Computed values

We ran GAM on monoclinic Ca2ZrSnPN3 [Pm, #6] and found that its E_form is -0.32 eV atom⁻¹. When monoclinic Pd6AuSb2 [C2/m, #12] is calculated with HSE06 hybrid DFT (remark: doubtful: it includes the strain energy of another functional's geometry), the E_form is -0.49 eV atom⁻¹. When hexagonal Sc4GaC2Bi [P-6m2, #187] is calculated with DFT-LDA (remark: doubtful: it includes the strain energy of another functional's geometry), the E_form is -0.66 eV atom⁻¹. When tetragonal CsCuF3 [I4/mcm, #140] is calculated with r2SCAN meta-GGA, the E_form is -2.29 eV atom⁻¹. We ran GGA-PBEsol on orthorhombic Ca4CuNi [Pmn21, #31] and found that its E_form is -0.10 eV atom⁻¹. We ran GGA-PBEsol on rhombohedral KNaBeGeCl6 [R3, #146] and found that its E_form is -1.45 eV atom⁻¹. When HfZrNbS6 [P312] is calculated with vdW-DF-cx (remark: doubtful: it includes the strain energy of another functional's geometry), the E_form is -1.57 eV atom⁻¹. When tetragonal Ba4AgZn [P4/mmm, #123] is calculated with DFT-LDA (remark: doubtful: it includes the strain energy of another functional's geometry), the E_form is 0.05 eV atom⁻¹. We ran GGA-PBEsol on In3Al2GaSb6 [P31m] and found that its E_form is -0.07 eV atom⁻¹. When RhAl3S6 [R-3] is calculated with r²SCAN+D3(BJ)-ATM, the E_form is -1.09 eV atom⁻¹. We ran HSE06 hybrid DFT on BeCd3S4 [I-42m] and found that its E_form is -0.85 eV atom⁻¹. We ran vdW-DF-cx on Ga4B2N4AsP [Cm] (remark: doubtful: it includes the strain energy of another functional's geometry) and found that its E_form is -0.43 eV atom⁻¹. When TiTa [P4/mmm] is calculated with PET-OMAD-S (machine-learned potential), the E_form is 0.05 eV atom⁻¹. Measurements on NiSn (phase not stated) find a formation enthalpy of -62.7 kJ/mol (298 K). When hexagonal NiSn [P6/mmm, #191] is calculated with GGA-PBEsol, the E_form is -0.28 eV atom⁻¹. We ran GGA-PBEsol on monoclinic ZrTiN [C2/m, #12] and found that its E_form is -1.35 eV atom⁻¹. We ran SevenNet-l3i5 (machine-learned potential) on orthorhombic Rh4CuNi3Al4 [Amm2, #38] and found that its E_form is -0.26 eV atom⁻¹. We ran SevenNet-l3i5+D3(BJ) (machine-learned potential) on monoclinic CdMgZn4Te6 [Cm, #8] and found that its E_form is -0.44 eV atom⁻¹. When Ni3Au2CuSn6 [P-31m] is calculated with GGA-PBEsol, the E_form is -0.24 eV atom⁻¹. When tetragonal ordered Zr0.75Ti0.25PtPd2 [I4/mmm, #139] is calculated with HSE06 hybrid DFT, the E_form is -1.02 eV atom⁻¹. When hexagonal Nb2W5C7 [P-6m2, #187] is calculated with rVV10 (remark: doubtful: it includes the strain energy of another functional's geometry), the E_form is -0.13 eV atom⁻¹. When hexagonal Ti2Co3Ge [P63/mmc, #194] is calculated with SevenNet-0 (machine-learned potential), the E_form is -0.52 eV atom⁻¹. When Bi2WO6 (Pca21) is measured, the formation enthalpy is -1441 kJ/mol (oxide-melt solution calorimetry). We ran r2SCAN meta-GGA on monoclinic Bi2WO6 [C2/m, #12] and found that its E_form is -1.84 eV atom⁻¹. When monoclinic IrPTe [P21/c, #14] is calculated with optPBE-vdW, the E_form is -0.46 eV atom⁻¹. We ran r²SCAN+SOC on monoclinic Sr2Cu2HfSe5 [C2/m, #12] (remark: doubtful: it includes the strain energy of another functional's geometry) and found that its E_form is -1.45 eV atom⁻¹.